Computed values

- PbS2 (Fd-3m, no. 227): HSE06 atomic volume 26.2 Å^3/atom
- PbZn4Te2Se3 (Cm, no. 8): r²SCAN lowest zone-center optical phonon frequency (negative if imaginary) 33.48 1/cm, orientationally averaged electronic relative permittivity εr,∞ 7.698, polarization-averaged long-wavelength refractive index 2.775
- LiO (C2/m, no. 12): PBE0-1/3 computed E_gap 6.63 eV; vs experimental value: LiO (P63/mmc): optical gap 3.0 eV (powder, 295 K, UV/Vis diffuse reflectance)
- Ta2Ga (P6_3/mmc, no. 194): HSE06 average DOS within approximately ±0.2 eV of the Fermi level 0.504 states/eV per atom
- alpha-Ti, +1% [11-20] uniaxial strain: r²SCAN lowest zone-center optical phonon frequency (negative if imaginary) 146.7 1/cm
- BaPbHgO2Br2 (Cm, no. 8): HSE06 computed E_gap 3.86 eV
- CaAs2O6 (P-31m, no. 162): HSE06 computed E_gap 5.42 eV
- ZrTi2Te6 (P-31m, no. 162): optB88-vdW ΔHf -0.78 eV per atom
- Sr4ZrPb3O12 (P-1), +0.8% biaxial strain in the (010) plane: r²SCAN atomic volume 14.6 Å^3/atom
- Ge3As4 (Fd-3m, no. 227): PET-OMat-S (machine-learned potential) incompressibility 56 GPa
- YPd (Cmcm, no. 63): HSE03 atomic volume 22.5 Å^3/atom
- BaSrH3I (C2/m, no. 12): r²SCAN mean distance d_avg of the 14 nearest atoms from the I site 3.717 Å